Computed values

CoZn2 (P-3m1) was studied in PET-OMat-S (machine-learned potential), where its volume equals 13 Å³ per atom.
Within DFT (PBEsol), SnGeSi4 (P3m1) (at 4 GPa) is found to have a volume of 22 Å³ per atom.
Within DFT (r2SCAN), Cd2ZnSeTe2 (C222) is found to have a volume of 28 Å³ per atom.
GeSiO4 (Cmmm) (under biaxial strain of -3% in the (001) plane) was studied in MACE-MPA-0+D3(BJ) (machine-learned potential), where its volume equals 8 Å³ per atom.
lithium metathioborate (LiBS2) (I-42d) was studied in DFT (PBEsol), where its volume equals 14 Å³ per atom.
Y3Cu2PdIn3 (P-62m) was studied in HISS, where its volume equals 21 Å³ per atom.
HgCd4Se5 (R3m) was studied in AM05, where its volume equals 29 Å³ per atom.
Within HSE06+D3(BJ), TeAsBr (P3m1) is found to have a volume of 27 Å³ per atom.
AuGaSSe (I212121) was studied in HISS, where its volume equals 22 Å³ per atom.
Within DFT (r2SCAN), Cu2AgNi3O6 (C2/m) (remark: doubtful) is found to have a volume of 10 Å³ per atom.
AlGeO3 (P-31m) was studied in MS-PBEl, where its volume equals 12 Å³ per atom.
yttrium dicarbide (YC2) (C2/m) was studied in hybrid DFT (HSE06), where its volume equals 13 Å³ per atom. As measured, YC2 (I4/mmm) has a volume of 13.95 Å³/atom (diffraction).
Zr2As (P4/nmm) was studied in optB86b-vdW, where its volume equals 20 Å³ per atom.
YInN2 (Pmn21) was studied in PET-MAD-S 1.6 (machine-learned potential), where its volume equals 17 Å³ per atom.
Within DFT (PBEsol), AlNbO4 (Pnc2) is found to have a volume of 10 Å³ per atom.
RbIn2IBr2 (I4/mmm) was studied in DFT-LDA, where its volume equals 37 Å³ per atom.
Within DFT (r2SCAN), RbAsH (P-1) is found to have a volume of 26 Å³ per atom.
Cu2Ga2Se3Te (C2) was studied in DFT (r2SCAN), where its volume equals 23 Å³ per atom.
Within DFT (PBEsol), Cd2ZnS3 (Cmc21) is found to have a volume of 23 Å³ per atom.
In6BP4As3 (R3m) was studied in PET-OMat-S (machine-learned potential), where its volume equals 26 Å³ per atom.
Within PET-OMAD-S (machine-learned potential), Cd2Mg2STe3 (Pmm2) is found to have a volume of 31 Å³ per atom.
Within HSE06+D3, PtS2Cl2 (C2/m) (+1.6% axial strain in the [010] direction) is found to have a volume of 21 Å³ per atom.
W2IrNi (Pmm2) (-1.5% uniaxial strain along [100]) was studied in DFT (r2SCAN), where its volume equals 14 Å³ per atom.
Within DFT-LDA, bismuth orthoarsenate (BiAsO4) (Pbcn) is found to have a volume of 13 Å³ per atom. Measurements on BiAsO4 (P21/c) find a volume of 13.35 Å³/atom (diffraction).
CaAg2Sn3 (P6/mmm) was studied in DFT (PBEsol), where its volume equals 25 Å³ per atom.
TaCoCu4 (F-43m) was studied in DFT (r2SCAN) (remark: doubtful: a missing or small moment may come from starting with too little spin, or none), where its volume equals 12 Å³ per atom.
Within WC, K2HgSe (Fm-3m) is found to have a volume of 30 Å³ per atom.
Within SCAN, NbSi3CGe3 (Pmm2) is found to have a volume of 19 Å³ per atom.
Within DFT (r2SCAN), Rb3Bi3Te2SSe3 (Cm) is found to have a volume of 34 Å³ per atom.
Be5S4Te (I-4m2) was studied in DFT (r2SCAN), where its volume equals 16 Å³ per atom.
ZrNi2Si2 (I4/mmm) was studied in WC, where its volume equals 14 Å³ per atom. Experiment gives ZrNi2Si2 (I4/mmm) a volume of 13.61 Å³/atom (diffraction).
Within DFT (PBEsol), ScCdAu4 (F-43m) is found to have a volume of 19 Å³ per atom.